Calculated properties

Calculations on AlNb4 [C2/m] with r2SCAN yield a density of 7.507 g/cm³, a mean distance to the nearest neighbour of 2.785 Å, a lattice constant a of 13.73 Å, a lattice constant b of 4.648 Å, a lattice constant c of 2.785 Å and a β of the conventional cell of 97.13 °. Measurements on YZn (Pm-3m) find a C11 of 94 GPa, a C12 of 46.5 GPa (single crystal, single-crystal measurement) and a C44 of 47.3 GPa (single crystal, single-crystal measurement). Calculations on B2 YZn [Pm-3m, cubic] with PET-OMAD-S (machine-learned potential) yield a shear modulus (Hill average) of 30.30 GPa, a Young's modulus (Hill average) of 77.68 GPa, an elastic constant C11 of 83.12 GPa, an elastic constant C12 of 47.38 GPa, an elastic constant C44 of 43.17 GPa and a Poisson's ratio (Hill average) of 0.282. Calculations on Y2AsO2 [I4/mmm] with PBEsol (remark: without LO-TO splitting) yield a highest zone-center phonon of 567 cm⁻¹. Calculations on C [Fd-3m] (-2.4% uniaxial strain along [111]) with r2SCAN yield an energy relative to the unstrained cell of 13.40 meV/atom and a uniaxial stress, positive in tension of -31.71 GPa.